formula	space group	case	measured	theory	calculated band gap [eV]
wurtzite-stannite MgCu2SiS4	-	biaxially strained by -0.5% in the (001) plane	unstrained MgCu2SiS4 (Pmn21): band gap = 3.2 eV (powder, UV/Vis/NIR diffuse reflectance)	r2SCAN0	4.11
orthorhombic RuCoNi2Al4	Amm2	-	-	OFR2	0.00
NiVO3	R-3	-	-	DFT-r2SCAN	0.00
monoclinic Ge10SiC	Cm	-	-	rMS-RPBEl	0.00
monoclinic BaSrZrS4	P2_1/m	-	-	DFT-HSE06	3.33
rhombohedral Sn4CdSe2Te3	R3m	-	-	M06-HF	4.30
cubic MgZn3S4	P-43m	-	Zn0.75Mg0.25S (alloy, P63mc): band gap = 3.95 eV (film, 300 K, optical transmission)	evGW@r2SCAN	4.19
Hf3Zr3PdSb2	P-62m	+3% biaxial strain in the (0001) plane	-	OFR2	0.00